Simulation summary

| compound | space group | case | experiment | method | remark | result |
|---|---|---|---|---|---|---|
| Ca2InNi2 | Immm, #71 | - | - | BEEF-vdW | - | frequency of the lowest Γ-point optical mode (negative values denote imaginary frequencies) 93.98 cm⁻¹ |
| Nb2TiC3 | Immm, #71 | - | - | r2SCAN+SOC | - | density of electronic states g(E) within roughly 0.2 eV on either side of the Fermi level 0.314 states/eV per atom |
| M-type lutetium orthotantalate | C2/c, #15 | -2.4% equibiaxial strain in (001) | unstrained LuTaO4 (P2/c): volume 11.92 Å³/atom (diffraction) | r2SCAN+SOC | - | mean atomic volume 11.5 Å^3/atom |
| Ag3AuSe2 | R32 | +2% uniaxial strain along [11-20] | unstrained Ag3AuSe2 (I4132): volume 20.52 Å³/atom (diffraction) | GGA-PBEsol | - | mean atomic volume 21.4 Å^3/atom |
| TaZr3C2N2 | Cmmm | - | - | GGA-PBEsol | - | frequency of the lowest Γ-point optical mode (negative values denote imaginary frequencies) 114.4 cm⁻¹; electron-phonon coupling strength λ 0.592; electron mean free path λ (300 K) 6.205 nm |
| NbRuPt2 | P4/mmm | - | - | r²SCAN | - | density of electronic states g(E) within roughly 0.2 eV on either side of the Fermi level 0.617 states/eV per atom; average Fermi velocity 3.988 10⁵ m/s; ħω_p (directional average) 4.904 eV; intraband plasma energy for polarisation parallel to the basal plane 4.439 eV; ωp ∥ c 5.722 eV; ⟨ρλ⟩ (orientational average) 10.52 10⁻¹⁶ Ω m² |
| CeAg2Ga | Fm-3m, #225 | - | - | PBEsol+D3 | - | magnetic moment per atom 0.12 μ_B/atom |
| CaZrN2 | R-3m, #166 | - | - | GGA-PBEsol | - | Hill shear modulus 132.2 GPa; aggregate Young's modulus Y (VRH) 317.0 GPa; C11 376.2 GPa; C12 88.00 GPa; C13 76.40 GPa |
| NbVSe5 | C2, #5 | - | - | PET-OMat-S (machine-learned potential) | - | Hill shear modulus 26.23 GPa; aggregate Young's modulus Y (VRH) 66.47 GPa; highest Γ-point phonon frequency of the simulation cell 255.8 cm⁻¹; Hill-averaged Poisson ratio 0.267; longitudinal wave velocity of the polycrystalline aggregate 3.833 km/s; isotropic aggregate VS 2.160 km/s |
| WSe3 (tungsten triselenide) | Imma, #74 | - | - | HSE | - | calculated E_gap 0.00 eV |
| ZrNb2Pt | P42/mmc, #131 | - | - | MS1 | - | density of electronic states g(E) within roughly 0.2 eV on either side of the Fermi level 0.678 states/eV per atom |
| epsilon-tetramanganese nitride | - | uniaxial [001] strain of +1.5%, laterally clamped | unstrained Mn4N (ε, Pm-3m): saturation moment per atom 0.228 μB (77 K, magnetic measurement) | r²SCAN | - | magnetic moment per atom 2.83 μ_B/atom |
| AgPbAlTe3 | Cm, #8 | - | - | GGA-PBEsol | doubtful | average electron effective mass 0.26 m_0 |
| Ba2ScTaO6 | C2/m, #12 | - | - | vdW-DF-cx | doubtful: it includes the strain energy of another functional's geometry | ΔHf -3.63 eV/atom |
| wurtzite aluminium nitride | - | uniaxial strain ε = -0.5% along [0001] | unstrained AlN (P63mc): thermal conductivity 170 W/(m K) (packaging material), thermal conductivity 170 W/(m K) (packaging ceramic); unstrained AlN (hexagonal, P63mc): thermal conductivity 285 W/(m K) | r²SCAN | - | frequency of the lowest Γ-point optical mode (negative values denote imaginary frequencies) 250.8 cm⁻¹; average κL at 300 K 336.1 W/mK; κL (⊥ c, 300 K) 347.9 W/mK; c-axis lattice thermal conductivity at 300 K 312.5 W/mK; average lattice thermal conductivity of the isotopically pure crystal at 300 K 336.5 W/mK |
| SnCN2 | P63/mmc, #194 | - | - | GGA-PBEsol | - | frequency of the lowest Γ-point optical mode (negative values denote imaginary frequencies) -30.97 cm⁻¹ |